Calculated properties

ScCo2 [Fd-3m] | DFT (r2SCAN) | heat of formation: -0.28 eV per atom [expt.: formation enthalpy = -97.49 kJ/mol (powder, direct synthesis calorimetry)]
CuFeRh2O5 [P-6m2] | r²SCANh | heat of formation: -1.14 eV per atom
YScTe3 [Pnma] | r²SCAN+rVV10 | heat of formation: -1.54 eV per atom
CaSiP2 [I-42d] | DFT (r2SCAN) | heat of formation: -0.79 eV per atom
Fe2O(PO4) [No. 15] | r²SCAN+U | heat of formation: -2.08 eV per atom
CuMgMnPtSe4 [No. 2] | r²SCAN+rVV10 | heat of formation: -0.59 eV per atom
Cr2MnGe [No. 11] | DFT (r2SCAN) | heat of formation: -0.04 eV per atom
Zn2HfGeO6 [Pna21] | DFT (r2SCAN) | heat of formation: -2.27 eV per atom